Simulation summary

Within LAK, HfSnO4 in R-3m is found to have a m_e* of 0.38 m_0.
In₃YAl₂N₆ in Cm, no. 8 was studied in PET-OMAD-S (machine-learned potential), where its bulk modulus B_0 equals 141 GPa.
Within MACE-MPA-0+D3(BJ) (machine-learned potential), a sheet of WMoS₄ (under an in-plane biaxial strain of +0.5%) (remark: without LO-TO splitting) is found to have a top zone-centre optical mode of 448 cm^-1.
Na₆O₂BrI in P4/mmm, no. 123 was studied in SevenNet-0 (machine-learned potential), where its E_f equals -1.38 eV/atom.
AuLi₂Cl₃ in Cmcm, no. 63 was studied in SevenNet-0 (machine-learned potential), where its lowest ω_opt(Γ) (< 0 if imaginary) equals -97.05 cm^-1.
Within vdW-DF, SiGe₅C₂ in P3m1, no. 156 is found to have an electronic DOS in a window of about ±0.4 eV centered on the Fermi energy of 0.304 states/eV per atom.
Within PBE+U, K₂CoMnF₇ in Imma, no. 74 is found to have a magnetic moment of 0.09 μB per atom.
WReS2Se2 in P-3m1 was studied in LDA (VWN), where its electronic DOS in a window of about ±0.4 eV centered on the Fermi energy equals 0.434 states/eV per atom.
Within PBEsol, SrZrO₃ in P4/mbm, no. 127 (remark: without LO-TO splitting) is found to have a top zone-centre optical mode of 763 cm^-1.
Mn₃B in Cmcm, no. 63 (at the lattice parameters of Re₃B) was studied in LDA (VWN), where its magnetic moment equals 1.89 μB per atom.
Within PBE+D3(BJ), NbW₂MoS₈ in P3m1, no. 156 (at 4 GPa) (remark: doubtful) is found to have an electronic DOS in a window of about ±0.4 eV centered on the Fermi energy of 0.185 states/eV per atom.
InGa₂Al₂N₅ in Cm, no. 8 was studied in LDA, where its cell volume per atom equals 11.5 Å³ per atom.
Within PBE, Ga₅AsSb₄ in R3m, no. 160 (remark: doubtful: it includes the strain energy of another functional's geometry) is found to have an E_f of -0.18 eV/atom.
wurtzite HgS was studied in CHGNet 0.3.0+D3(BJ) (machine-learned potential), where its lowest ω_opt(Γ) (< 0 if imaginary) equals 29.17 cm^-1.
Within PBE, ScCr₆AlGe₅ in P6̄m2, no. 187 is found to have a calculated k-mesh bandgap (can be wider than the actual bandgap, values under 0.1 eV given as 0) of 0.00 eV.
Within HSE06, KLaTi₂O₆ in Amm2, no. 38 (+1% (001) biaxial strain, out-of-plane dimension fixed) is found to have a calculated smallest valence-to-conduction band gap at the same k-point of 3.746 eV.
NbAsO₅ in P4/nmm, no. 129 was studied in PBE, where its cell volume per atom equals 13.6 Å³ per atom.
Within PET-OMat-S (machine-learned potential), Na₃TaSe₄ in I4̄3m, no. 217 (remark: without LO-TO splitting) is found to have a top zone-centre optical mode of 255 cm^-1.
Ba2ZrPbO6 in P4/mmm (-3% uniaxial strain along [001]) was studied in PW91, where its E_strained − E_unstrained equals 10.21 meV per atom and its uniaxial normal stress (compression negative) equals -7.165 GPa.
Within r²SCAN, Si₃C in R3m, no. 160 (uniaxial strain ε = -3% along [0001]) (remark: doubtful) is found to have an E_strained − E_unstrained of 13.03 meV per atom.
TaNbC₂ in R3̄m, no. 166 (-1% (0001) biaxial strain) was studied in MS2, where its electronic DOS in a window of about ±0.2 eV centered on the Fermi energy equals 0.315 states/eV per atom and its mean carrier speed at the Fermi energy equals 7.954 10⁵ m/s.
Al₃SbAs₂ in P3m1, no. 156 was studied in PBEsol, where its bulk modulus B_0 equals 64 GPa.
Experiment gives unstrained NiFe (tetrataenite, P4/mmm) a density of 8.275 g/cm³ (calculated from cell). Experiment gives unstrained NiFe (tetrataenite, tetraauricupride type, P4/mmm) a = 2.533, c = 3.582 Å (primitive tetragonal cell, Z=1). Within PBEsol, tetrataenite (NiFe) (-0.75% (001) biaxial strain) is found to have a cell parameter a of 2.464 angstrom, a length of lattice vector c of 3.556 angstrom, a crystallographic density D_x of 8.806 g/cm3, an average nearest-neighbor distance ⟨d_NN⟩ of 2.464 angstrom, a shortest Ni nearest-neighbour distance of 2.464 angstrom and a distance from nickel to the furthest atom in its first coordination sphere of 2.490 angstrom.
Experiment gives CO2 (Pa-3) a static permittivity of 2.12 (polycrystal, 96% dense, time-domain reflectometry). Within PBE, CO₂ in P4₃2₁2, no. 96 is found to have a static dielectric constant of 7.6.
Within PBE+D3(BJ), Bi3SbTe6 in Pm (+3% biaxial strain in the (001) plane) (remark: doubtful: the gap is so narrow that the bands may be crossed or inverted) is found to have a calculated smallest valence-to-conduction band gap at the same k-point of 0.050 eV.
Within PW91, Cd7S6Se in R3m is found to have a calculated band gap of 0.75 eV.
Ni4Si3Ge in Pm (-0.75% biaxial strain in the (010) plane) was studied in PET-OMat-S (machine-learned potential), where its cell volume per atom equals 12.5 Å³ per atom.
Within PBE, Ge₂CSe₆ in C222, no. 21 (at 3 GPa) is found to have a calculated band gap of 0.00 eV.
Within PET-OMat-S (machine-learned potential), Sc₂InY₂N₅ in R3̄m, no. 166 is found to have a lowest ω_opt(Γ) (< 0 if imaginary) of 81.10 cm^-1.
In3PAs2 in Imm2 was studied in PET-OMAD-S (machine-learned potential), where its VRH shear modulus G equals 27.09 GPa, its Hill-averaged Young's modulus equals 70.03 GPa, its Poisson's ratio (Voigt–Reuss–Hill average) equals 0.292, its estimated Vickers hardness (empirical correlation) equals 4.091 GPa, its v_L (polycrystal) equals 4.162 km/s and its transverse acoustic velocity v_T in polycrystalline form equals 2.254 km/s.
Mg₂PdZn in P4/mmm, no. 123 (uniaxial strain ∥ [001]: +1%, transverse dimensions constant) was studied in revPBE, where its calculated band gap equals 0.00 eV.
Within AM05, CdHgZn₂S₄ in Cm, no. 8 is found to have a cell volume per atom of 22.5 Å³ per atom.